First-principles data

At the r2SCAN0 level, LaZn8Ti7F48 [#148] shows a volume per atom of 13.4 Å^3/atom.
At the HSE06 hybrid DFT level, ZnBeSe2 [#122] shows a total magnetic moment per atom of 0.00 μ_B/atom.
At the r2SCAN with independent particles and r2SCAN's gap, where absorption reaches 1 per μm level, AgFeS2 [I-42d] (gap: own, wavelength: 589, thickness: 500) (remark: by direct transitions alone, 0.36 eV above the indirect gap) shows an E(α = 1 μm⁻¹) of 1.13 eV.
According to r2SCAN meta-GGA, BaZn2O3 [#71] (gap: HSE06, wavelength: 589, thickness: 500) has a calculated Kane energy parameter of the lowest vertical band-to-band transition of 1.81 eV.
According to HSE06 hybrid DFT, γ-B has a calculated min. direct gap of 2.38 eV, a calculated density of 2.60 g/cm^3 and a ΔE vs. competing phases of 31 meV atom⁻¹. Experimentally, it has a band gap of 2.1 eV (γ (orthorhombic)) and a density of 2.52 g/cm³ (γ (orthorhombic)).
According to r2SCAN meta-GGA, Fe3Pt2 [#139] has an average energy of a set of vacancies of 1.44 eV.
At the r2SCAN+U level, a neutral vacant oxygen site (Va_O) in olivine MnFeSiO4 (O-rich growth conditions) shows a defect formation energy of 5.65 eV.
According to HSE06 hybrid DFT, ordered Mg0.2Cd0.8O [#82] has a calculated min. direct gap of 1.63 eV.
According to r2SCAN meta-GGA, MoSBr [#216] has a total magnetic moment per atom of 0.00 μ_B/atom.
At the B3LYP level, Y8TaV7O32 [I-4] shows a volume per atom of 12.2 Å^3/atom.
At the HSEsol level, Zn8Ge8Sb15N [#5] shows a calculated density of 5.81 g/cm^3 and a ΔE vs. competing phases of 85 meV atom⁻¹.
According to r2SCAN meta-GGA, the SrPrInO4(001) surface [#19] has an E_surf of 0.99 J/m2.
According to HSE06 hybrid DFT, BiSc23Al40O96 [#21] has a calculated band-gap energy (incl. SOC) of 4.66 eV.
According to r2SCAN meta-GGA, the (111) surface of Zr15WO32 [I-42m] has an E_surf of 1.27 J/m2.
According to r2SCAN meta-GGA, Na2PdSe2 [#36] has a total magnetic moment per atom of 0.00 μ_B/atom.
At the r2SCAN meta-GGA level, Sc2Tc3Fe [P63/mmc] shows an elongation of the crystal's equilibrium form of 1, a Wulff shape flatness of 1.05, an area fraction of the dominant facet family in the Wulff shape of 26 %, a Wulff-shape surface energy Σγ_hkl A_hkl/ΣA_hkl of 2.353 J/m2, a 5 nm particle formation energy of 0.013 eV per atom and a sphericity of the Wulff shape of 0.98.
According to the study of doping limits (r2SCAN, against HSE06's band edges), CuTaO3 [#167] has an E_F − E_V at the p-type doping limit of 0.49 eV and an n-type doping limit below the conduction band minimum of 1.75 eV.
According to r2SCAN meta-GGA, ThFe2Co3 [Cmmm] has a highest magnetic moment on any atom of 2.75 Bohr magnetons, a μ_0M of 1.18 T, a magnitude of the spin polarization at the Fermi level of 62 % and an E(lowest non-FM order) − E(FM) of 62 meV per magnetic atom.
According to r2SCAN+rVV10, H5BNCl [#36] has a formation energy per atom of -0.55 eV per atom.
At the the study of a defect (r2SCAN+rVV10, against HSE06's band edges) level, B on C's site in C18F16 [P-1] shows a ΔH_f of the defect at E_F = E_VBM + E_g/2 in its most favorable growth limit of 1.25 eV.
At the r2SCANh level, VCr11Si24 [#22] shows a calculated density of 5.19 g/cm^3 and a ΔE vs. competing phases of 36 meV atom⁻¹.
At the r2SCAN meta-GGA level, U2ScNi9 [#160] (remark: the magnetic order is undecided) shows a total magnetic moment per atom of 0.25 μ_B/atom.
According to r2SCAN meta-GGA, Ti3Co4Ga [#166] has a Fermi velocity (RMS average) of 3.16 10⁵ m/s, a plasma frequency ω_p along a of 2.29 eV, a plasma energy along the b direction of 2.29 eV and a plasma energy along the c direction of 2.57 eV.
According to a hybrid's calculation of manganese's light (HSE06 ΔSCF on r2SCAN+U's structure, scaled to measurement), CaSc2O4 [#227] has a Mn²⁺ photoluminescence (PL) energy of 2.47 eV.